Calculated properties

compound  space group  case  experimental value  functional  V0 (PBEsol) [Å³/atom]  PBEsol formation enthalpy ΔHf at 0 K [eV per atom]
half-Heusler FeTiTe  -  compare: mixture  -  GGA-PBEsol  16.32  -0.584
Ir3Si  I4/mcm  compare: mixture  formation enthalpy = -36.7 kcal/mol (298 K)  GGA-PBEsol  13.58  -0.408
BeInF3 (beryllium indium fluoride)  Pnma  compare: mixture  -  GGA-PBEsol  15.16  -2.592
zinc-blende HgSe  F-43m  compare: structure  volume = 28.15 Å³/atom (diffraction), formation enthalpy = -46 kJ/mol (298 K, thermochemical tables)  GGA-PBEsol  28.83  -0.206